Compound	Space group	System	expt.	Method	Remark	Result
TaTiRu2Rh2Co2	No. 47	(001)-plane biaxial strain: +2.4%	-	PET-OMAD-S (machine-learned potential)	-	V/N 13.4 Å^3/atom
ZrSnS2Se2	No. 6	-	-	hybrid DFT (HSE06)	-	calculated bandgap energy 0.00 eV
NaLaFeTaO6	No. 216	-	-	RPBE	-	net spin moment 0.10 μB/atom
cassiterite (SnO2)	-	-	bulk modulus = 212.3 GPa (rutile)	CHGNet 0.3.0 (machine-learned potential)	-	bulk modulus 148 GPa
K2CuP	Cmcm	-	-	DFT (PBEsol)	-	calculated direct gap Eg,dir 1.158 eV
Ba2RuNbO6	No. 123	(110)-plane biaxial strain: +3%	-	vdW-DF2	-	electronic density of states near the Fermi level (within about 0.2 eV) 0.298 states/eV per atom; spin polarisation near the Fermi level -36.30 %; largest atomic spin magnetic moment 0.876 Bohr magnetons; E_strained − E_unstrained 20.59 meV per atom; direction-averaged in-plane stress σip (positive for tension) 7.049 GPa
Ba2PtCdC6	No. 225	-	-	DFT (PBEsol)	-	crystallographic density Dx 6.728 g/cc; average nearest-neighbor distance ⟨dNN⟩ 2.262 Å; a-axis length 8.644 Å; mean distance between the platinum site and the 6 closest atoms 2.030 Å
hexagonal NbB2	-	under biaxial strain of +2.4% in the (0001) plane, other dimensions fixed	unstrained NbB2 (P6/mmm): band gap = 0 eV (a metal, no gap)	DFT (PBEsol)	-	calculated bandgap energy 0.00 eV
Zn3SeTe2	Cmc21	-	-	vdW-DF-cx	-	calculated bandgap energy 0.88 eV
příbramite (CuSbSe2)	-	-	-	GLLB-SC	-	directional harmonic mean hole mass ⟨1/mh*⟩⁻¹ 1.084 mₑ
CuZnSSe	No. 156	-	-	DFT (PBE)	-	calculated bandgap energy 0.00 eV
Sc2GeSiO7	Cm	-	-	revPBE	doubtful	directional harmonic mean hole mass ⟨1/mh*⟩⁻¹ 2.977 mₑ